First-principles data

BaO3Sr2 in No. 164 by PBEsol -> static εr 30
CsPbBr3 (cesium lead tribromide) in No. 167, biaxial ε∥ = +3%, (0001) plane by ωB97X -> average volume per atom 42 Å3/atom; vs experiment: unstrained CsPbBr3 (Pnma): volume 39.66 Å³/atom (293 K, diffraction)
MoSiW in No. 59 by r²SCAN -> unit cell dimension a 3.163 Å, b-axis length 4.184 Å, unit-cell edge length c 6.736 Å, mass density 11.47 g/cm3, mean nearest-neighbour distance 2.491 Å
Ti3Mo3Sb2 in R32 by PBEsol -> lowest q = 0 optical phonon frequency ν_opt (minus sign if imaginary) 106.4 1/cm
AgLa2Y in I-4m2, on the lattice of MgLa2Y by HSE06 -> lowest q = 0 optical phonon frequency ν_opt (minus sign if imaginary) -49.92 1/cm
Rb2S4ScY in No. 164 by PET-MAD-S 1.6 (machine-learned potential) -> elastic tensor component C44 25.27 GPa, polycrystalline Poisson's ratio ν (Hill average) 0.256, polycrystalline longitudinal sound velocity 4.951 km/s, polycrystalline shear wave velocity 2.835 km/s, elastic Debye temperature θD 317.0 K
ordered AgAuTe0.5Se0.5 in No. 35 by rVV10 -> average volume per atom 27 Å3/atom
MoPtTi4 in No. 123 by HSE03 -> N(E) within ~0.4 eV of EF 1.025 states/eV per atom
InZn2Zr3 in No. 123 by r2SCAN-L -> N(E) within ~0.2 eV of EF 0.876 states/eV per atom
W2MoGeC4 in P3m1, on the lattice of W2MoSiC4 by HSE06 (remark: without LO-TO splitting) -> ω_max(Γ) 783 1/cm
Ag2AuSr in No. 160 by rMS-RPBEl -> ΔEf -0.3 eV per atom
ordered In0.2Al0.8Sb0.8As0.2 in No. 8 by HSE06 -> calculated energy gap 1.4 eV
AuInMg in No. 216 by PBEsol -> bulk modulus 74 GPa
Au2CuZn in No. 123 by PBEsol (remark: without LO-TO splitting) -> ω_max(Γ) 177 1/cm
AuPt4 in No. 87 by MACE-MPA-0 (machine-learned potential) -> ΔEf 0.1 eV per atom
Cl6HgNa2Pb in No. 146, -0.75% axial strain in the [1-100] direction by r²SCAN -> total energy per atom referenced to zero strain 0.094 meV atom⁻¹, stress along the uniaxial loading direction (positive for tension) -0.147 GPa